First-principles data

With GGA-PBEsol, we obtain for tetragonal O6PbSrTi2 in P4mm (remark: doubtful) a hole mass (harmonic mean over directions) of 1.472 m_e. With GGA-PBEsol, we obtain for cubic HfPb in Pm-3m a theoretical band gap of 0.00 eV. Measurements on MoSe2 (R3m) find an optical gap of 1.54 eV (nanostructure, 1 layer, photoluminescence). With GGA-PBEsol, we obtain for 3R-molybdenum diselenide ((0001)-plane biaxial strain: +1%) a theoretical band gap of 0.78 eV. With PET-OMAD-S (machine-learned potential), we obtain for GaAlNP in P3m1 (-1% biaxial strain in the (10-10) plane) (remark: without LO-TO splitting) a highest zone-center phonon frequency of 673 cm⁻¹. Experiment gives Cd0.2Zn0.8Se (alloy, zincblende, F-43m) a band gap of 2.37 eV (film, 300 K, spectroscopic ellipsometry). Calculations on tetragonal ordered Cd0.2Zn0.8Se in I-4m2 with GGA-PBE yield a theoretical smallest direct gap of 1.026 eV. As measured, unstrained AlN (P63mc) has a volume of 10.43 Å³/atom (diffraction). With GGA-PBEsol, we obtain for wurtzite AlN in P63mc (-0.8% biaxial strain in the (10-10) plane) a volume of 10.3 Å³ per atom. Calculations on CuSnO2 in P4mm (+1% biaxial strain in the (001) plane) with rev-vdW-DF2 yield a strain normal to the (001) plane of -2.501 %. Calculations on orthorhombic potassium trisulfide (K2S3) in Cmc21 ((001)-plane biaxial strain: -3%) with GGA-PBEsol yield a lowest optical phonon at the zone centre (negative if imaginary) of 60.60 cm⁻¹.